First-principles data

Compound; Space group; Case; Method; Remark; Result; lab value
InGaAlAs₃; P3m1, #156; neutral indium-on-arsenic antisite defect (In(As)) (next to 1 Al and 3 In), supercell size: 24 atoms, reference: pure elements; DFT-LDA; doubtful: it includes the strain energy of another functional's geometry; energy of formation 1.7 eV; -
SnS₂; I4₁/amd, #141; indium substituting for tin (In(Sn)), 1-in-8 replacement; DFT (PBE); -; ΔE_sub 0.8 eV; -
Ti₂Ta₂NbVC₆; Amm2, #38; neutral carbon vacancy defect (Va(C)) (site 5 of 6), periodic cell with 24 atoms; r2SCAN meta-GGA; -; N(E) within ~0.4 eV of EF 0.387 states/eV per atom; -
L11 NiCu; -; (11-20) facet, 3.7 Å slab; BLYP; -; "N(E) within ~0.2 eV of EF 0.979 states/eV per atom; spin polarization near EF -48.63 %; largest single-site spin moment (m_max) 0.577 μB"; -
CoAs; Pnma; (010) surface, 5.1 Å film; PW91; -; calculated energy band gap 0.0 eV; bulk CoAs (Pnma): band gap 0 eV (a metal, no gap)
SiO₂; Cc, #9; (010) facet, 13.2 Å slab; RPBE; doubtful: it includes the strain energy of another functional's geometry; surface energy σ 1.6 J m⁻²; SiO2 (phase not stated): mean surface energy 0.287 J/m²
TiSiC₂; P6₃mc, #186; neutral carbon vacancy defect (Vac(C)) (next to 3 Si and 1 Ti), periodic cell with 32 atoms; DFT (PBEsol); -; calculated E_LUMO − E_HOMO 0.000 eV; -
SnSi₂Ge₃; P3m1, #156; bismuth substituting for germanium (Bi(Ge)) (next to 4 Si), 1-in-12 replacement; DFT (PBE); -; N(E) within ~0.4 eV of EF 0.156 states/eV per atom; -
Ta₃Hf₂C₅; I4/mmm, #139; oxygen substituting for carbon (O(C)) (next to 6 Ta), 4% O doping; r2SCAN meta-GGA; -; "lattice parameter a 3.211 Å; unit-cell parameter c 22.63 Å; doped-site bond distance d_avg, averaged over the 6 nearest neighbours 2.418 Å; change in average atomic volume 0.417 %"; -
Ni; -; (0001) film, about 10 Å thick, with Cu for the outermost Ni; r2SCAN meta-GGA; -; "N(E) within ~0.2 eV of EF 0.926 states/eV per atom; spin polarization near EF -65.55 %; largest single-site spin moment (m_max) 0.721 μB"; -
Cs₂NbSbW₂O₁₂; C2/m, #12; -; r2SCAN meta-GGA; -; hole effective mass (harmonic mean over directions) 1.759 m_e; -
ScGaO₃; R3c, #161; mercury substituting for gallium (Hg(Ga)), 1-in-8 replacement; DFT (PBE); -; "net μ_spin per cell 0.998 μB; largest single-site spin moment (m_max) 0.111 μB"; -